Calculated properties

formula  symmetry  case  experiment  theory  remark  calculated smallest direct gap [eV]
In4GaAl2P7  R3m  -1.5% uniaxial strain along [11-20]  -  LDA  -  0.477
2H delafossite CuInO2  -  +2.4% biaxial strain in the (0001) plane  -  r²SCAN+D3(BJ)  -  1.164
CuPt-ordered GaAlAs2  R3m  -  -  r²SCAN0  -  2.329
SrZrO3  Cmcm  -  -  LAK  -  4.309
La2YAlO6  P4/mmm  -  -  WC  -  1.736
BaCaTi2O6  P4mm  on the lattice of BaSrTi2O6  -  revTPSS  -  2.407
SiSSe  P3m1  -  -  HSE06  -  2.277
Ga2Ge2S5  -  two-dimensional crystal, on the lattice of Sc2Ge2S5  -  vdW-DF  doubtful: the gap is so narrow that the bands may be crossed or inverted  0.960
TlCl  Fm-3m  -  TlCl (Pm-3m): smallest direct gap 3.42 eV  r²SCAN  -  2.875
Zn3STe2  C222  -2.4% biaxial strain in the (001) plane  -  PBE  -  1.036
GaAl3N4  Cm  -  Al0.75Ga0.25N (alloy, wurtzite, P63mc): band gap 5.25 eV (film, 300 K, deep-UV photoluminescence)  PBE  -  3.353
Mg2SSe  P3m1  +2% uniaxial strain along [0001], other dimensions held  -  PBEsol  -  2.593
GaScB2N4  Cm  -  -  PBE0  -  4.240
gahnite (ZnAl2O4)  -  -  -  PBE+D3  -  3.833
SiO2  C2  at 2.5 GPa  SiO2 (P42/mnm) at ambient pressure: optical gap 8.75 eV (single crystal, 290 K, optical absorption threshold)  RPBE  -  5.896
beta-Ge3N4  -  -  -  WC  -  1.657